At the HSE06 level, a potassium-for-molybdenum substitution (K_{Mo}) in α-B2Mo (substituted fraction x = 1/8) shows a substitution energy of 4.1 eV. At the mBEEF level, LiSr4TaNb2O12 [I4/mmm] shows an energy of formation of -3.1 eV/atom. At the HSE06 level, O3PtSr (110) [Cmcm] (d_slab = 12.2 Å) shows an ionization energy of 5.5 eV. At the r2SCAN level, the neutral rhodium vacancy (V_{Rh}) (10-fold site) in Rh5Sn7 [I4mm] (in the tin-rich limit, using a cell of 36 atoms) shows a defect formation energy of 0.6 eV. At the HSE06 level, P substituting for Ga in delafossite CuGaO2 [R-3m] (14.3% P) shows a theoretical widest gap near the Fermi level of 2.441 eV and a theoretical gap between filled and empty levels of 2.441 eV. When undoped CuGaO2 (R-3m) is measured, the band gap is 2.55 eV (powder, optical absorption). According to TM, Mn2Ni5Si [Pbam] has a density of states within about 0.4 eV of the Fermi level of 0.522 states/eV per atom, a spin polarisation near the Fermi level of -12.34 % and a largest spin moment on one atom of 3.394 μB. At the HSE06 level, AlGaPSb (010) [Cm] (d_slab = 10.2 Å) shows a surface energy of 0.5 J/m2. At the r2SCAN-L level, the neutral sulfur vacancy (V_{S}) (site 2 of 3) in S2Zr [C2/m] (in the sulfur-rich limit, using a cell of 36 atoms) (remark: doubtful: it includes the strain energy of another functional's geometry) shows a defect formation energy of 3.3 eV. According to BEEF-vdW, Te4V5 [I4/m] (remark: doubtful) has a density of states within about 0.4 eV of the Fermi level of 0.770 states/eV per atom, a spin polarisation near the Fermi level of 34.14 % and a largest spin moment on one atom of 2.168 μB. According to HSE06+D3(BJ), a two-dimensional crystal of C12Ca [P6/mmm] (2 monolayers) has a theoretical band gap of 0.0 eV. In experiments on bulk C12Ca (simple cubic), the band gap is 0 eV (a metal, no gap). At the PBEsol level, Al substituting for Ga (next to 12 Ga) in AgGa7 [Fm-3m] (1 in 28) shows a density of states within about 0.4 eV of the Fermi level of 0.396 states/eV per atom. At the vdW-DF3-opt2 level, Ga2NiRhSr (100) [I-4m2] (d_slab = 8.2 Å) (remark: doubtful: it includes the strain energy of another functional's geometry) shows a surface energy of 1.3 J/m2. At the HSE06 level, a germanium-for-carbon substitution (Ge_{C}) (site 1 of 3) in C5Zr6 [C2/m] (substituted fraction x = 1/15) (remark: doubtful: it includes the strain energy of another functional's geometry) shows a substitution energy of 2.9 eV. According to HSE06, a neutral Al vacancy (next to 4 Rh and 4 Ru) in Ru2RhAl3 [P4/mmm] (24-atom cell, from the pure elements) (remark: doubtful: it includes the strain energy of another functional's geometry) has a defect formation energy of 5.3 eV. According to r2SCAN+D3(BJ), TeZr2 [C2/m] has a volume of 25 Å³/atom. At the r2SCAN level, Mg3Y3LuCo2 [Pm] shows a density of 4.970 g/cm³, a mean distance to the nearest neighbour of 2.744 Å, a lattice constant a of 7.507 Å, a lattice constant b of 3.670 Å, a lattice constant c of 8.173 Å and a β of the conventional cell of 110.2 °. According to HSE06+D3(BJ), BaO5Se2 [C2/c] has a theoretical widest gap near the Fermi level of 4.361 eV and a theoretical gap between filled and empty levels of 4.361 eV. At the r2SCAN+SOC level, Sn substituting for Al in HfRhAl [Pnma] (1 in 8) shows a density of states within about 0.4 eV of the Fermi level of 0.480 states/eV per atom. At the PBEsol level, AsGa8N2P3Sb2 [C2] shows an energy of formation of -0.2 eV/atom. At the HSE06 level, CrISe [Pmmn] shows a largest spin moment on one atom of 3.138 μB. At the HSE06 level, a tin-for-antimony substitution (Sn_{Sb}) in Mo5Sb4 [I4/m] (substituted fraction x = 1/12) (remark: doubtful: it includes the strain energy of another functional's geometry) shows a substitution energy of 0.2 eV. According to r2SCAN+SOC, neutral interstitial argon (Ar_{i}) in Ba5Ga2In [I4/mcm] (supercell size: 32 atoms) has a density of states within about 0.4 eV of the Fermi level of 0.953 states/eV per atom. According to r2SCAN+rVV10, a platinum-for-molybdenum substitution (Pt_{Mo}) in 2H-MoS2 (substituted fraction x = 1/8) has a theoretical widest gap near the Fermi level of 0.361 eV and a theoretical gap between filled and empty levels of 0.361 eV. According to HSE06, a Cu-for-B substitution in zinc-blende BP (dopant: Cu, 6.25%) (remark: doubtful) has a net spin moment of the cell of 0.250 μB and a largest spin moment on one atom of 0.035 μB.